{"formula": "InP", "case": "(110) film, about 8 Å thick, with N for the outermost P", "xc": "PBE", "valence band maximum below the vacuum level [eV]": 4.84}
{"formula": "InSbSe3", "case": "neutral Se vacancy (next to 3 Sb) in a sheet, 35-atom cell, from the pure elements", "xc": "SevenNet-0 (machine-learned potential)", "E_f [eV]": 0.40}
{"formula": "GaScCu₂O₄", "sg": "P-3m1, No. 164", "xc": "LDA", "theoretical largest energy gap near the Fermi level [eV]": 0.816, "theoretical HOMO-LUMO gap [eV]": 0.816}
{"formula": "AuLiAsCl", "sg": "Pmmn, No. 59", "case": "neutral gold on the chlorine site (AuCl), 32-atom cell", "xc": "PBEsol", "mean radial displacement of the defect's first coordination shell (positive outward) [Å]": 0.116, "max. displacement of host atoms [Å]": 0.691}
{"formula": "Na₃Cl₂I", "sg": "P-3m1, No. 164", "xc": "PBE", "a [Å]": 4.227, "c-axis lattice parameter [Å]": 10.35, "crystal density [g/cm³]": 2.767, "⟨dNN⟩ [Å]": 2.950, "smallest interatomic separation [Å]": 2.906}
{"formula": "AlInSc₂N₄", "sg": "C2/m, No. 12", "case": "gallium replacing aluminum (GaAl), 1 in 4", "xc": "PBEsol", "remark": "doubtful: it includes the strain energy of another functional's geometry", "substitutional energy [eV]": 1.96}
{"formula": "SnHfS₃Se", "sg": "Cm, No. 8", "case": "atomically thin sheet, 1 layer", "xc": "PBE+D3(BJ)", "remark": "doubtful", "electron affinity [eV]": 6.10}
{"formula": "Al3Ga3As4Sb2", "sg": "Cm", "xc": "PET-OMat-S+D3(BJ) (machine-learned potential)", "E_form [eV/atom]": -0.24}
{"formula": "cubic caesium cadmium chloride", "sg": "Pm-3m, No. 221", "xc": "PBEsol", "GH [GPa]": 16.31, "Hill-averaged Young's modulus [GPa]": 42.49, "elastic constant C11 [GPa]": 65.09, "elastic constant C12 [GPa]": 21.34, "elastic constant C44 [GPa]": 13.38, "VRH Poisson's ratio": 0.303}
{"formula": "Al₃Ga₃P₄Sb₂", "sg": "Pmm2, No. 25", "case": "germanium replacing aluminum (GeAl) (next to 2 P and 2 Sb), 16.7% Ge", "xc": "PBEsol", "a [Å]": 3.996, "b lattice parameter [Å]": 12.15, "c-axis lattice parameter [Å]": 5.659, "mean distance between the dopant and its 4 nearest neighbours [Å]": 2.547, "ΔV_atom/V_atom [%]": 0.296}
{"formula": "BaGe₅", "sg": "Imma, No. 74", "case": "(110) surface plane, 4.2 Å film", "xc": "SevenNet-0 (machine-learned potential)", "surface energy σ [J m⁻²]": 0.25}
{"formula": "CoRuSi₂Sb₂", "sg": "R3m, No. 160", "case": "neutral ruthenium on the antimony site (RuSb) (next to 1 Co, 3 Ru and 6 Si), 24-atom cell", "xc": "PBEsol", "mean radial displacement of the defect's first coordination shell (positive outward) [Å]": -0.111, "max. displacement of host atoms [Å]": 0.220}
{"formula": "GaAlIn₂P₃As", "sg": "Pm, No. 6", "xc": "PBE", "E_form [eV/atom]": -0.33}
{"formula": "3C-silicon carbide", "case": "(110) surface plane, 7.7 Å film, hydrogen-capped", "xc": "HSE06@PBE", "valence band maximum below the vacuum level [eV]": 5.69}
{"formula": "rock-salt HfC", "sg": "Fm-3m", "case": "(001) surface, 7.0 Å film", "xc": "RPBE", "DOS near EF (about ±0.2 eV) [states/eV per atom]": 0.157}
{"formula": "Sb₂SeTe₂", "sg": "R3m, No. 160", "case": "atomically thin sheet, 3 layers", "xc": "PBE+D3(BJ)", "⟨dNN⟩ [Å]": 2.948, "thickness excluding van der Waals radii [Å]": 26.73, "mean interlayer spacing ⟨d⟩ [Å]": 9.750}
{"formula": "magnesium metavanadate", "sg": "C2/m, No. 12", "case": "(110) surface plane, 6.5 Å film", "xc": "PBEsol", "electron affinity [eV]": 4.93}
{"formula": "Cu2WS4", "sg": "P-42m", "case": "sheet, 3 layers", "xc": "vdW-DF-cx", "valence band maximum below the vacuum level [eV]": 5.79}
{"formula": "PdPtSe₄", "sg": "P2/m, No. 10", "case": "neutral palladium on the selenium site (PdSe) (next to 2 Pd and 1 Pt), 24-atom cell, from the pure elements", "xc": "r2SCAN", "remark": "doubtful: it includes the strain energy of another functional's geometry", "E_f [eV]": 0.71}
{"formula": "Bi₂Sb₂Se₃S₃", "sg": "Cm, No. 8", "case": "atomically thin sheet, 2 layers", "xc": "PBE+D4", "theoretical smallest direct gap [eV]": 0.425}
{"formula": "RbCs₂I₃", "sg": "I4/mmm, No. 139", "case": "(110) surface plane, 3.8 Å film", "xc": "PBE+D3", "valence band maximum below the vacuum level [eV]": 5.05}
{"formula": "Al₄GaP₅", "sg": "Cm, No. 8", "case": "neutral phosphorus-site vacancy (VP) (site 2 of 5), 30-atom cell, from the pure elements", "xc": "PBE", "E_f [eV]": 3.50}
{"formula": "CuPt-ordered GaInSb₂", "case": "(11-20) surface plane, 9.1 Å film", "xc": "HSEsol", "electron affinity [eV]": 3.86}
{"formula": "Li₄C₂PN₃", "sg": "Amm2, No. 38", "case": "(110) surface plane, 6.0 Å film", "xc": "HSE06@PBE", "valence band maximum below the vacuum level [eV]": 5.30}
{"formula": "MoRe₃O₁₂", "sg": "P4/mmm, No. 123", "case": "neutral oxygen-site vacancy (VO) (site 5 of 5), 32-atom cell", "xc": "r2SCAN", "mean radial displacement of the defect's first coordination shell (positive outward) [Å]": 0.098, "max. displacement of host atoms [Å]": 0.098}
{"formula": "AlSc₄N₅", "sg": "C2/m, No. 12", "case": "(100) surface plane, 13.5 Å film", "xc": "PET-OMat-S (machine-learned potential)", "surface energy σ [J m⁻²]": 3.05}
{"formula": "Pb3Sn", "sg": "P63/mmc", "case": "(0001) surface, 8.5 Å film", "xc": "PBE", "remark": "doubtful: it includes the strain energy of another functional's geometry", "surface energy σ [J m⁻²]": 0.36}
{"formula": "zinc silicate", "sg": "I-42d, No. 122", "case": "indium replacing silicon (InSi), 1 in 4", "xc": "PBEsol", "net spin magnetization integrated over the cell [μB]": 1, "maximum spin magnetic moment on a single atom [μB]": 0.121}
{"formula": "Ge₃Si₃N₈", "sg": "P-6, No. 174", "case": "indium replacing silicon (InSi), 1 in 6", "xc": "PBEsol", "remark": "doubtful", "net spin magnetization integrated over the cell [μB]": 0.296, "maximum spin magnetic moment on a single atom [μB]": 0.092}
{"formula": "SiSn", "sg": "Ama2, No. 40", "case": "(100) surface plane, 8.4 Å film, hydrogen-capped", "xc": "PBEsol", "valence band maximum below the vacuum level [eV]": 4.61}
{"formula": "diamond-cubic germanium", "sg": "Fd-3m, No. 227", "measured": "volume = 22.63 Å³/atom (298 K, diffraction)", "xc": "Tersoff (force field)", "average volume per atom [Å³/atom]": 22.6}
{"formula": "Ti3GaO6", "sg": "R3", "xc": "PBEsol", "theoretical Eg [eV]": 0.00}